Simulation summary

1. BiAsO4 (C2/c): r²SCAN average volume per atom 11 A^3/atom [experimental value: BiAsO4 (P21/c): volume 13.35 Å³/atom (diffraction)]
2. Cu2AuPS4 (I-42m), (101) face: r²SCAN+rVV10 (remark: perhaps lowered by a distortion) surface energy σ 0.5 J m-2
3. TaMnCu6 (Fm-3m): r²SCAN enthalpy of formation 0.2 eV per atom
4. KTa6Si6N15 (P-62m): r²SCAN (remark: the magnetic order is undecided) net magnetic moment μ 0.0 μB/atom
5. HfHg (P-3m1): r²SCAN enthalpy of formation 0.0 eV per atom
6. Zr5Ga2C3 (R-3m): r²SCAN calculated density 6.46 g cm⁻³, decomposition energy ΔEd (compound minus competing phases) 16 meV atom⁻¹, cohesive energy Ec 6.58 eV per atom, density of states at the Fermi energy 0.26 per eV per atom
7. Y2HfTa2Ge4 (P21): r²SCAN K0 134 GPa
8. NaAl(CO3)(OH)2 (Imma): r²SCAN enthalpy of formation -2.0 eV per atom [experimental value: formation enthalpy -2.035 eV/atom (powder, 298 K, HCl solution calorimetry)]
9. CuGaSi2As4 (I-42m): r²SCAN K0 80 GPa
10. hexagonal Co2Ge (P63/mmc): r²SCAN maximum magnetic moment on an individual atom 1.57 Bohr magnetons, μ_0M_s 0.00 T, unsigned degree of spin polarisation at EF 0.00 %, energy gain of the FM state over the most stable alternative spin configuration -34 meV per magnetic atom
11. AuAl (P212121): r²SCAN average volume per atom 17 A^3/atom
12. (C2H6)(S12) (R-3m): r²SCAN+rVV10 G 5 GPa, Young's modulus 13 GPa
13. HoCu4Ag (F-43m): r²SCAN G 44 GPa, Young's modulus 117 GPa
14. Ac5InAs4 (Cmcm): r²SCAN+rVV10 net magnetic moment μ 0.0 μB/atom
15. YHfAg6 (P4mm), (110) face: r²SCAN surface energy σ 1.1 J m-2
16. Li47TcO23N (Pm): r²SCAN calculated density 2.33 g cm⁻³, decomposition energy ΔEd (compound minus competing phases) 179 meV atom⁻¹
17. WPtSi4 (Cmce), (100) surface: r²SCAN work function Φ 4.4 eV
18. Nd2ThPt2 (Pnnm): r²SCAN (remark: 4f levels left out) computed band gap 0.0 eV
19. Ti2Be3Ga (P63/mmc), (10-10) face: r²SCAN surface energy σ 2.3 J m-2
20. MgNiIn (F-43m): r²SCAN average volume per atom 19 A^3/atom
21. Ti4Os5Ge (P21/m), (110) face: r²SCAN surface energy σ 3.1 J m-2
22. TiV2Au2C2 (R-3m), (0001) face: r²SCAN r2SCAN-calculated energy of nondissociative adsorption of H2O -0.24 eV
23. Bi3Sb2Br2F13 (Cc): r²SCAN+D4 G 18 GPa, Young's modulus 43 GPa
24. Cu2Nb2Se3S (P21/m): r²SCAN+rVV10 calculated density 6.17 g cm⁻³, decomposition energy ΔEd (compound minus competing phases) 127 meV atom⁻¹, cohesive energy Ec 4.81 eV per atom